Calculated properties

Q: What does GGA-PBEsol give for Sr2HfS4 (space group I4/mmm, tetragonal)?
A: The lowest optical phonon at the zone centre (negative if imaginary) is -67.08 cm⁻¹, the onset of strong absorption (10 per μm) is 2.051 eV, the reflectance at 589 nm is 29.28 %, the refractive index at 589 nm is 3.276, the extinction coefficient at 589 nm is 0.495 and the refractive index at 193 nm is 2.148.

Q: What does r2SCAN+rVV10 give for Hf2CrMn3 (space group R-3m, rhombohedral) (-1.5% [1-100] uniaxial strain) (remark: doubtful)?
A: The density of states within about 0.2 eV of the Fermi level is 0.600 states/eV per atom, the spin polarisation near the Fermi level is 5.27 % and the largest spin moment on one atom is 2.686 μB.

Q: What does MACE-MPA-0 (machine-learned potential) give for Y2Sc2SeS3 (space group Pm, monoclinic)?
A: The shear modulus (Hill average) is 51.09 GPa, the Young's modulus (Hill average) is 126.8 GPa, the highest zone-centre vibration of the computed cell is 293.2 cm⁻¹, the energy of mixing from YScSe2 and YScS2 in the R3m structure is 24.27 meV/atom, the Poisson's ratio (Hill average) is 0.241 and the longitudinal speed of sound in a polycrystal is 5.807 km/s.

Q: What does r2SCAN+D3(BJ) give for ruthenium tetroxide (RuO4) (space group I-42m, tetragonal) (under 1.5 GPa) (remark: without LO-TO splitting)?
A: The top optical phonon is 968 cm⁻¹.

Q: What does MACE-MPA-0 (machine-learned potential) give for CaPdAs2O6 (space group R3, rhombohedral)?
A: The volume is 15.8 Å³ per atom.

Q: What does HSE give for Cu2Ga2STe3 (space group C2) (-1% biaxial strain in the (001) plane)?
A: The volume is 25.0 Å³ per atom.

Task: estimate the r²SCAN result for C15 YIr2.
Answer: energy of formation -0.90 eV per atom
As measured, YIr2 (Fd-3m) has a formation enthalpy of -178 kJ/mol (give or take 0.029, by direct-synthesis calorimetry).

Task: estimate the r²SCAN result for Cd4HgSSe4 (space group R3m) (remark: without LO-TO splitting).
Answer: top optical phonon 272 cm⁻¹

Q: What does GGA-PBEsol give for GaAlNP (space group P2221)?
A: The energy of formation is -0.50 eV per atom.

Task: estimate the GGA-PBEsol result for Mo2WRu3Ni6 (space group C2/m, monoclinic) (ε_biax = -2.4% in the (001) plane).
Answer: density of states within about 0.4 eV of the Fermi level 0.859 states/eV per atom, energy relative to the unstrained cell 27.12 meV/atom and mean in-plane stress, positive in tension -15.39 GPa

Q: What does HISS+SOC give for CdGaBiTe2Se2 (space group C2, monoclinic)?
A: The theoretical band gap is 0.00 eV.

Q: What does MACE-MPA-0 (machine-learned potential) give for CsScCdBr6 (space group P312, trigonal)?
A: The energy of formation is -1.65 eV per atom.

Task: estimate the MACE-MPA-0+D3(BJ) (machine-learned potential) result for Ba3GeSe5 (space group I4/mcm, tetragonal).
Answer: elastic constant C44 29.19 GPa, Poisson's ratio (Hill average) 0.260, longitudinal speed of sound in a polycrystal 3.358 km/s, transverse speed of sound in a polycrystal 1.912 km/s and elastic Debye temperature 202.9 K

Q: What does GAM give for CsRbHOCl (space group P1, triclinic) (+1.5% biaxial strain in (001), no Poisson relaxation)?
A: The energy relative to the unstrained cell is 0.786 meV/atom and the mean in-plane stress, positive in tension is 0.590 GPa.

Q: What does GGA-PBEsol give for Nb2C (space group P-3m1)?
A: The density of states within about 0.4 eV of the Fermi level is 0.510 states/eV per atom and the highest zone-centre vibration of the computed cell is 648.7 cm⁻¹.

Task: estimate the GGA-PBEsol result for LaSc2In (space group P4/mmm, tetragonal) (in the LaY2In lattice).
Answer: density of states within about 0.2 eV of the Fermi level 1.144 states/eV per atom and mean Fermi velocity 2.556 10⁵ m/s